Computed values

BT4 in Pmmn was studied in evGW0@r2SCAN, where its calculated band-gap energy equals 4.97 eV. In the lab, it shows a band gap of 3.7 eV.
C10F8 in P21/c (under 0.5 GPa) was studied in DSH, where its calculated band-gap energy equals 5.86 eV.
Within GW (G0W0@PBE), trilithium nitride in P6/mmm ((0001) in-plane biaxial strain of -1.2%) is found to have a calculated band-gap energy of 1.77 eV. Measurements on unstrained Li3N (hexagonal alpha-Li3N, P6/mmm) find a band gap of 2.18 eV (single crystal, optical measurement).
Cu2Se3 in Cmcm was studied in HSE06, where its calculated band-gap energy equals 0.00 eV.
Ni3Sb2 in Ibam (-1% biaxial strain in the (001) plane) was studied in HSE06, where its calculated band-gap energy equals 0.00 eV.
SrNiIn in Pnma was studied in r2SCAN+rVV10, where its calculated band-gap energy equals 0.00 eV.
MoPtGa in Cmmm (+2% strain along the [100] axis, no transverse cell relaxation) was studied in HISS+SOC, where its calculated band-gap energy equals 0.00 eV.
Within rMS-RPBEl, Ca2Se3 in P-1 (on the lattice of Ba2Se3) is found to have a calculated band-gap energy of 1.26 eV.